{"compound": "Mg₃PbSe₄", "space_group": "Pmmm", "method": "r²SCAN", "density [g/cm^3]": 5.360, "average nearest-neighbor distance [angstrom]": 2.766, "lattice parameter along the a axis [angstrom]": 3.970, "unit-cell edge length b [angstrom]": 5.775, "unit-cell edge length c [angstrom]": 8.052, "average distance from the Mg site to its 6 nearest neighbors [angstrom]": 2.815}
{"compound": "ScPt₅P", "space_group": "P4/mmm", "method": "PET-OMat-S (machine-learned potential)", "ΔEf [eV/atom]": -0.84}
{"compound": "BiNbO₄", "space_group": "C2/c", "method": "PET-MAD-S 1.6 (machine-learned potential)", "mean atomic volume [A^3/atom]": 13.2, "experimental value": "BiNbO4 (P-1): volume = 13.55 Å³/atom (diffraction)"}
{"compound": "K2NiF4-type Rb₂MgF₄", "method": "r²SCAN", "remark": "without LO-TO splitting", "ω_max(Γ) [1/cm]": 428}
{"compound": "ZnGa₂Se₄", "space_group": "P4̄2m", "method": "AM05", "remark": "without LO-TO splitting", "ω_max(Γ) [1/cm]": 267, "experimental value": "ZnGa2Se4 (alloy, I-42m): highest zone-centre phonon = 260.4 cm⁻¹ (room-temperature Raman)"}
{"compound": "Cs₂MoF₅", "space_group": "P4/mmm", "system": "+1.5% biaxial strain in the (001) plane, other dimensions held", "method": "HLE17", "remark": "not the ground state", "largest atomic spin magnetic moment [μB]": 2.665}
{"compound": "ScZrRhCu", "space_group": "F4̄3m", "system": "+2.25% biaxial strain in the (001) plane, other dimensions held", "method": "r²SCAN", "average nearest-neighbor distance [angstrom]": 2.858, "d_min(Cu–first shell) [angstrom]": 2.858, "longest Cu–neighbour distance in the first coordination sphere [angstrom]": 2.858}
{"compound": "LaAgZn₂Al", "space_group": "Imm2", "method": "vdW-DF3-opt2", "remark": "doubtful: it includes the strain energy of another functional's geometry", "ΔEf [eV/atom]": -0.35}
{"compound": "LiAl₂NbO₆", "space_group": "R3", "method": "PBEsol", "harmonic average of the effective mass of holes over crystal directions [m_0]": 2.310, "Hill shear modulus [GPa]": 84.09, "Young's modulus E in the Hill approximation [GPa]": 215.7, "second-order elastic constant C11 [GPa]": 317.2, "second-order elastic constant C12 [GPa]": 144.1}
{"compound": "VSb₂", "space_group": "I4/mcm", "method": "HSE06", "mean atomic volume [A^3/atom]": 19.5, "experimental value": "volume = 20.18 Å³/atom (293 K, diffraction)"}
{"compound": "BaCaIrAgN", "space_group": "Imma", "method": "HSE06", "mean atomic volume [A^3/atom]": 22.6}
{"compound": "CdHg₂In₃Sb₃Te₃", "space_group": "Cm", "method": "r²SCAN", "density [g/cm^3]": 6.284, "average nearest-neighbor distance [angstrom]": 2.802, "lattice parameter along the a axis [angstrom]": 8.033, "unit-cell edge length b [angstrom]": 13.91, "unit-cell edge length c [angstrom]": 8.052, "angle between the a and c axes of the conventional cell [°]": 109.4}